Calculations on CaPd₂As₂ [I4/mmm] (lattice parameters set to BaPd₂As₂ values) with r²SCAN yield a mean nearest-neighbour distance of 2.770 angstrom and an average distance from the Ca site to its 18 nearest neighbors of 3.516 angstrom.

With PBE+D3(BJ), we obtain for GePbCSn [P4̄m2] (under biaxial strain of -1.6% in the (001) plane) a computed Eg of 0.00 eV.

Calculations on tantalum pentoxide (Ta₂O₅) [Pmmn] (under biaxial strain of +1.5% in the (001) plane) with PBEsol yield a hole conductivity effective mass (directional harmonic mean) of 2.219 m₀, an E_strained − E_unstrained of 10.30 meV per atom and an average in-plane normal stress (+ tensile, − compressive) of 8.123 GPa.

With PBE, we obtain for Ho₂CoGa₁₀ [I4/mmm] a volume of 18.8 A^3/atom.

With PBEsol, we obtain for beta-ruthenium tetraphosphide a ΔEf of -0.53 eV per atom.

Calculations on GaAlSb2 [P-4m2] (at 2 GPa) with PBE yield a length of lattice vector a of 4.348 angstrom, a unit-cell parameter c of 6.134 angstrom, a ρ of 4.872 g/cm^3, a mean nearest-neighbour distance of 2.660 angstrom, a distance from gallium to the closest atom in its first coordination shell of 2.659 angstrom and a d_max from Ga to its first coordination shell of 2.659 angstrom.

With HSE06@PBE, we obtain for CdMgSe₂ [P3m1] a computed Eg of 2.23 eV.

Calculations on a sheet of GeSe (+1.6% uniaxial strain along a shortest lattice vector) with HSE06@PBE yield an ionization potential (IP) of 4.51 eV.

In the lab, InN (P63mc) shows a volume of 15.39 Å³/atom (diffraction). Calculations on indium nitride (InN) [P6̄m2] with AM05 yield a volume of 13.3 A^3/atom.

With LDA, we obtain for Co₃PtSi₄ [R3] a near-Fermi-level density of states (DOS, window half-width ≈ 0.2 eV) of 0.414 states/eV per atom.

Calculations on MnFeNi6 [Fm-3m] with PET-OMat-S (machine-learned potential) yield a ΔEf of -0.11 eV per atom.

As measured, HfGeO4 (I41/a) has a volume of 10.34 Å³/atom (diffraction). Calculations on hafnium germanate (HfGeO₄) [Cmmm] with PBEsol yield a volume of 10.9 A^3/atom.

With rev-vdW-DF2, we obtain for hafnium ditelluride (HfTe₂) [P3̄m1] (+2.4% strain applied along the [0001] axis) a lowest zone-center optical phonon frequency (negative if imaginary) of 88.44 1/cm.

Calculations on PbSn₂SSe₂ [P3̄m1] (under biaxial strain of -3.6% in the (112̄0) plane) with optB86b-vdW yield an E_strained − E_unstrained of 23.96 meV per atom and an average in-plane normal stress (+ tensile, − compressive) of -4.107 GPa.

Experimentally, MgCNi3 (Pm-3m) has a bulk modulus of 156.9 GPa (powder, synchrotron XRD in a diamond anvil cell to 32 GPa). Calculations on MgCNi3 [Pm-3m] with PBE yield a bulk elastic modulus of 179 GPa.

With r2SCAN+D3(BJ), we obtain for Sn₄S₇Te [P3m1] (under biaxial strain of +3% in the (0001) plane) a volume of 24.9 A^3/atom.

With HSE06@PBE, we obtain for InGaAl2Sb4 [Cm] (+1% uniaxial strain along [001]) a computed Eg (direct) of 1.028 eV.

Calculations on HfVSe4 [Cmmm] with r²SCAN yield a near-Fermi-level density of states (DOS, window half-width ≈ 0.2 eV) of 0.428 states/eV per atom, a degree of spin polarisation around EF of 73.72 % and a maximum local spin moment of 1.643 μ_B.

With PET-OMat-S (machine-learned potential), we obtain for In₂YAl₃N₆ [Cm] (under biaxial strain of -1% in the (001) plane) an E_strained − E_unstrained of 2.145 meV per atom and an average in-plane normal stress (+ tensile, − compressive) of -2.571 GPa.

With PET-MAD-S 1.6+D3(BJ) (machine-learned potential), we obtain for Zr₄CAs₄ [I4/mmm] a volume of 25.9 A^3/atom.

Calculations on Sn₃GeO₄ [Cm] with rev-vdW-DF2 yield a length of lattice vector a of 5.374 angstrom, a cell parameter along the b axis of 5.369 angstrom, a unit-cell parameter c of 9.460 angstrom, a ρ of 5.995 g/cm^3, a mean nearest-neighbour distance of 2.147 angstrom and a conventional unit-cell parameter β of 90.14 °.

Calculations on Ca₂ZrTiO₆ [P4/mmm] with PBE0 yield a computed Eg of 4.74 eV.

With PBE+D3(BJ), we obtain for PbGa4Te7 [P-3m1] (-4.5% biaxial strain in the (0001) plane) a near-Fermi-level density of states (DOS, window half-width ≈ 0.4 eV) of 0.438 states/eV per atom, an E_strained − E_unstrained of 23.39 meV per atom and an average in-plane normal stress (+ tensile, − compressive) of -2.768 GPa.

With PBEsol, we obtain for FePt₂Ni₉ [P4/mmm] (+3% (110) biaxial strain, out-of-plane dimension fixed) a near-Fermi-level density of states (DOS, window half-width ≈ 0.4 eV) of 1.323 states/eV per atom, a degree of spin polarisation around EF of -54.36 %, a maximum local spin moment of 2.899 μ_B, an E_strained − E_unstrained of 31.29 meV per atom and an average in-plane normal stress (+ tensile, − compressive) of 13.95 GPa.